## MgZnF₄ (No. 65), +1.5% shear strain between [010] and [001]
LDA results
theoretical min. direct gap: 5.232 eV

## GaAlAsSb (No. 160)
HSE06 results
theoretical min. direct gap: 1.239 eV

## rhombohedral BiAlO₃, +1.8% shear strain between [0001] and [1-100]
HSE06@PBE results
theoretical min. direct gap: 4.039 eV

## perovskite sodium metaantimonate, started as Pnma
HSE03 results
theoretical min. direct gap: 2.725 eV
lab value: NaSbO3 (ilmenite, R-3): band gap = 3.6 eV

## BaSrCa₂Ti₄O₁₂ (No. 139), +1% biaxial strain in the (001) plane
PBE0+D3(BJ)-ATM results
theoretical min. direct gap: 4.032 eV

## SnSiO4 (Cmmm), -2% biaxial strain in the (001) plane
HSE06@PBE results
theoretical min. direct gap: 4.400 eV

## CdZn5Te6 (P3m1)
PBEsol0 results
theoretical min. direct gap: 2.642 eV

## CdZn₃S₂Se₂ (No. 160), +2.4% biaxial strain in the (11-20) plane
HSE06 results
theoretical min. direct gap: 2.073 eV

## GeSc₂Se₂Te₂ (No. 119), -2% biaxial strain in the (001) plane
r2SCAN results
theoretical min. direct gap: 0.754 eV

## CdSiCS (No. 156)
r2SCAN results
theoretical min. direct gap: 1.030 eV

## Sr₂HfSnO₆ (No. 225), at 2 GPa
PBE0@PBE results
theoretical min. direct gap: 6.356 eV

## Ga₂SeS (No. 160)
r2SCANh results
theoretical min. direct gap: 2.032 eV

## laffittite (AgHgAsS₃), +1% biaxial strain in the (001) plane
PBE+D3(BJ) results
theoretical min. direct gap: 1.267 eV
lab value: unstrained AgHgAsS3 (Cc): band gap = 1.9 eV (powder)

## NaY₃S₃TeSe (No. 174)
HSE06@PBE results
theoretical min. direct gap: 2.161 eV

## defect chalcopyrite CdAl₂Te₄, +1.5% biaxial strain in the (001) plane
HSE06 results
theoretical min. direct gap: 2.573 eV

## BiSbSTe2, sheet, -0.5% biaxial strain in its plane
PBE+SOC results
theoretical min. direct gap: 0.659 eV

## double perovskite Ba2MgWO6 (Fm-3m), -0.8% biaxial strain in the (001) plane
optB88-vdW results
theoretical min. direct gap: 2.837 eV

## SnSiSe4 (C2)
HSE06@PBE results
theoretical min. direct gap: 1.779 eV

## Mo₂Se₃Te (No. 156), +1.6% biaxial strain in the (0001) plane
PBEsol0 results
theoretical min. direct gap: 2.086 eV
lab value: Mo2Se3Te (alloy, P63/mmc): optical gap = 1.42 eV (1 layer, photoluminescence peak)

## W3MoSe8 (Pmm2), at 6 GPa
PBE0 results
theoretical min. direct gap: 2.031 eV

## MgZnTe₂ (No. 156), -1% biaxial strain in the (0001) plane
PBE+D3(BJ) results
theoretical min. direct gap: 1.440 eV

## ScZnAlC₂ (No. 115), at 4.5 GPa
revTPSS results
theoretical min. direct gap: 0.448 eV

## Y4Sc2AlInN8 (Pm)
r2SCAN results
theoretical min. direct gap: 1.069 eV

## trisodium thioantimonite (No. 161)
PBEsol results
theoretical min. direct gap: 2.558 eV

## In₂AlSb₃ (No. 119), +0.5% biaxial strain in the (001) plane
WC results
remark: doubtful: the gap is so narrow that the bands may be crossed or inverted
theoretical min. direct gap: 0.058 eV

## Ba₂SnTiO₆ (No. 123), +1% uniaxial strain along [100]
GW (G0W0 from PBE) results
theoretical min. direct gap: 3.519 eV

## Ba₂SrZr₃O₉ (No. 164)
HSE06@PBE results
theoretical min. direct gap: 5.259 eV

## strontium monoselenide (No. 225), +1.2% shear strain between [001] and [110]
GW (G0W0 from PBE) results
theoretical min. direct gap: 3.997 eV
lab value: unstrained SrSe (NaCl structure, Fm-3m): smallest direct gap = 4.47 eV (2 K, at X)

## Mg₂SO (No. 123), +0.5% biaxial strain in the (001) plane
BLYP results
theoretical min. direct gap: 2.937 eV

## GeSnO3 (Amm2)
HSE06@PBE results
theoretical min. direct gap: 3.588 eV

## KLaSn2O6 (P4/mmm), -1% biaxial strain in the (110) plane
PBE results
theoretical min. direct gap: 1.952 eV

## gallium mononitride, +2.4% uniaxial strain along [1-100]
GW (G0W0 from PBEsol) results
theoretical min. direct gap: 2.922 eV
lab value: unstrained GaN (hexagonal, P63mc): band gap = 3.4 eV